Computed values

DFT-r2SCAN gives anti-bixbyite zinc nitride (NSP calculation) a volume of 11.5 Å³ per atom.
DFT-r2SCAN predicts that L12 TmPt$_3$ has a volume of 16.7 Å³ per atom. Experiment gives it a volume of 16.48 Å³/atom (diffraction).
DFT-r2SCAN predicts that Li9Nb14S28 (P-1) has a volume of 17.4 Å³ per atom.
DFT-r2SCAN gives platinum monogermanide (P6$_3$/mmc, No. 194) a volume of 17.1 Å³ per atom. As measured, PtGe (Pnma) has a volume of 16.08 Å³/atom (diffraction).
DFT-HSE06 gives Ba2MgSi2O7 (P-421m) a volume of 15.2 Å³ per atom.
DFT-HSE06 gives Sn$_3$WO$_6$ (R$\bar{3}$, No. 148) a volume of 15.0 Å³ per atom.
DFT-r2SCAN gives La$_2$Cu$_2$Ga (Immm, No. 71) a volume of 22.0 Å³ per atom.
DFT-HSE06 predicts that anilite Cu$_7$S$_4$ has a volume of 15.6 Å³ per atom. When it is measured, the volume is 15.48 Å³/atom (diffraction).